Simulation summary

Within MACE-MPA-0+D3(BJ) (machine-learned potential), SrCaSb4O8 (Cm, No. 8) is found to have a bulk modulus B of 36 GPa.
Within DFT (PBEsol), KF2H (R-3m) (remark: without LO-TO splitting) is found to have a highest phonon wavenumber at q = 0 (without LO–TO splitting) of 1652 1/cm. In experiments on KF2H (I4/mcm), the highest zone-centre phonon is 1450 cm⁻¹ (infrared absorption between 90 and 293 K).